Calculated properties

Compound; Symmetry; System; Method; Remark; Result; experiment
Rb2HCl; P4/mmm, tetragonal; -; r2SCAN; -; "elastic constant C13 4.62 GPa; elastic constant C33 35.92 GPa; elastic constant C44 5.38 GPa; Poisson's ratio (Hill average) 0.264; longitudinal speed of sound in a polycrystal 3.183 km/s; transverse speed of sound in a polycrystal 1.801 km/s"; -
cubic GeTe; Fm-3m; at 2 GPa; HSE06; doubtful; calculated smallest direct gap 0.291 eV; -
ordered PbS0.4Se0.2Te0.4; I4mm, tetragonal; +1.6% biaxial strain in the (110) plane; PBEsol; doubtful; hole mass (harmonic mean over directions) 0.294 m_e; -
CoNi5Cu4; P4/mmm, tetragonal; -1.6% uniaxial strain along [100]; CHGNet 0.3.0 (machine-learned potential); -; volume 11.1 Å³ per atom; -
MnAl (manganese aluminum); P4/mmm, tetragonal; -2.25% uniaxial strain along [001]; MS-PBEl; -; magnetic moment 1.24 μB per atom; -
Bi2O2Se; I4/mmm; -2.4% uniaxial strain along [100]; PET-OMat-S (machine-learned potential); -; volume 18.9 Å³ per atom; unstrained Bi2O2Se (I4/mmm): volume = 18.49 Å³/atom (diffraction)
ordered YAs0.5Sb0.5; P-3m1, trigonal; -; r2SCAN; -; formation energy -1.54 eV per atom; -
BaRuO4; I41/a, tetragonal; on the lattice of CaRuO4; MS1; -; magnetic moment 0.33 μB per atom; -
Li2CaAsP; Cm; -; PET-OMat-S (machine-learned potential); -; "transverse speed of sound in a polycrystal 3.180 km/s; elastic Debye temperature 399.5 K"; -
Sr3Sb2O8; R-3m; +1% biaxial strain in the (0001) plane; r2SCAN; -; "energy relative to the unstrained cell 0.942 meV/atom; mean in-plane stress, positive in tension 1.169 GPa"; -
C4H10N2O4; Pccn, orthorhombic; +1% biaxial strain in the (010) plane; HISS; -; calculated smallest direct gap 7.930 eV; -
Ba2Sc2P2O; I4/mmm, tetragonal; -; r2SCAN; -; density of states within about 0.2 eV of the Fermi level 0.559 states/eV per atom; -
MnNi2Mg3; P4/mmm, tetragonal; -; r2SCAN; not the ground state; formation energy -0.01 eV per atom; -
LiZrRhSn; F-43m, cubic; -; PBEsol; -; static dielectric constant 28.7; -
Ir3Mg4; R-3m, rhombohedral; on the lattice of Ir3In4; LDA; -; density of states within about 0.2 eV of the Fermi level 0.979 states/eV per atom; -
Sn6SSe2Te3; C2/m, monoclinic; -; PET-MAD-S 1.6 (machine-learned potential); without LO-TO splitting; highest zone-center phonon 147 cm⁻¹; -
NbMn8Co3; P3m1; -; LDA; -; magnetic moment 0.25 μB per atom; -
ZrMn2; Fd-3m, cubic; -; r2SCAN; doubtful; magnetic moment 0.92 μB per atom; -
CsLiIrCl6; P312, trigonal; -; MVS; -; magnetic moment 0.11 μB per atom; -
WPtNi2Al4; R3m, rhombohedral; +2.25% uniaxial strain along [11-20], other dimensions held; PET-OMAD-S (machine-learned potential); -; "energy relative to the unstrained cell 5.498 meV/atom; uniaxial stress, positive in tension 5.692 GPa"; -
Ba3SnHf2O9; P4/mmm, tetragonal; at 1.5 GPa; PBEsol; -; electron effective mass 0.44 electron masses; -
In2GaTe2S; P4mm, tetragonal; at 3 GPa; r²SCAN+D3(BJ); -; "reflectance at 589 nm 35.29 %; refractive index at 589 nm 2.847; extinction coefficient at 589 nm 1.673; refractive index at 193 nm 1.279; extinction coefficient at 193 nm 2.280"; -
MgTaOs2; P4/mmm; -; vdW-DF; -; "density of states within about 0.2 eV of the Fermi level 0.695 states/eV per atom; mean Fermi velocity 4.196 10⁵ m/s"; -
Ti2FeIr2CuGa2; P-4m2, tetragonal; P-4m2 order with 100% unlike pairs; LDA; -; density of states within about 0.4 eV of the Fermi level 0.583 states/eV per atom; -